DFT results

According to PBEsol, YCoAl2 [Cmcm] (remark: doubtful) has a unit-cell parameter b of 9.836 Å.

At the r2SCAN+D3(BJ) level, C6H16Cu2N2O12 [P-1] shows a unit-cell parameter b of 7.222 Å, a volumetric mass density of 2.135 g/cm3, a ⟨dNN⟩ of 1.137 Å, a minimum distance from O to its nearest neighbors of 0.974 Å and a maximum distance from O to its first-shell neighbors of 1.283 Å.

At the r2SCAN+D3(BJ) level, C14H8Te2 [P21/c] (remark: doubtful: two programs disagree under rVV10) shows a unit-cell parameter b of 6.385 Å and a mean distance d_avg of the 2 nearest atoms from the Te site of 2.082 Å.

At the PBEsol level, InWN3 [Pmc21] (+2% equibiaxial strain in (001)) shows a unit-cell parameter b of 6.197 Å, a c-axis lattice parameter of 5.563 Å, a volumetric mass density of 9.013 g/cm3, a ⟨dNN⟩ of 1.942 Å, a minimum distance from N to its nearest neighbors of 1.820 Å and a maximum distance from N to its first-shell neighbors of 1.978 Å.

At the r2SCAN+rVV10 level, TlH2N [P21/m] (+1% equibiaxial strain in (001)) shows a unit-cell parameter b of 3.527 Å, a ⟨dNN⟩ of 1.379 Å, a minimum distance from N to its nearest neighbors of 1.025 Å and a maximum distance from N to its first-shell neighbors of 1.025 Å.

According to HSE06+D3, C22H16N2 [P21/c] (at 1 GPa) (remark: doubtful: two programs disagree under rVV10) has a unit-cell parameter b of 7.252 Å and a volumetric change of -7.773 %. Measurements on C22H16N2 (P21/c) find a = 9.059, b = 7.515, c = 12.102 Å (single crystal, 120 K, single-crystal X-ray diffraction, on the paper's own axes).

At the HSE06+D3 level, C2H7NS [Cc] (remark: doubtful: two programs disagree under rVV10) shows a unit-cell parameter b of 9.256 Å. Measurements on it find a = 5.187, b = 9.311, c = 8.847 Å (193 K, X-ray diffraction, on the paper's own axes).

According to rVV10, CClN [Pmmn] has a unit-cell parameter b of 5.411 Å, a c-axis lattice parameter of 5.629 Å, a volumetric mass density of 1.771 g/cm3 and a ⟨dNN⟩ of 1.321 Å. Measurements on it find a = 3.977, b = 5.684, c = 5.74 Å (diffraction, on the paper's own axes).

According to HSE06+D3, CO2 [Pnma] has a unit-cell parameter b of 5.291 Å, a c-axis lattice parameter of 3.783 Å, a volumetric mass density of 1.590 g/cm3, a ⟨dNN⟩ of 1.162 Å and a shortest interatomic distance involving C of 1.162 Å. When CO2 (solid, Pa-3) is measured, the density is 1.6 g/cm³ (solid CO2, low temperature).

According to HSE06+D3, C4H8N3O4P [P1] (remark: doubtful: two programs disagree under rVV10) has a unit-cell parameter b of 6.412 Å. In the lab, C4H8N3O4P (P1) shows a = 4.562, b = 6.474, c = 6.593 Å (single crystal, 293 K, single-crystal X-ray diffraction, on the paper's own axes).

At the r2SCAN+D3(BJ) level, C24H12 [P21/c] (under 1 GPa pressure) (remark: doubtful: two programs disagree under rVV10) shows a unit-cell parameter b of 4.541 Å and a volumetric change of -6.166 %. Experiment gives C24H12 (P21/c) a = 10.085, b = 4.691 Å (single crystal, 295 K, single-crystal X-ray diffraction, on the paper's own axes).

At the r2SCAN+rVV10 level, C10H24N2NiO6 [C2] (remark: doubtful: two programs disagree under rVV10) shows a unit-cell parameter b of 6.369 Å. Experimentally, C10H24N2NiO6 (C2) has a = 9.85, b = 6.428, c = 13.097 Å (single crystal, 150 K, single-crystal X-ray diffraction, on the paper's own axes).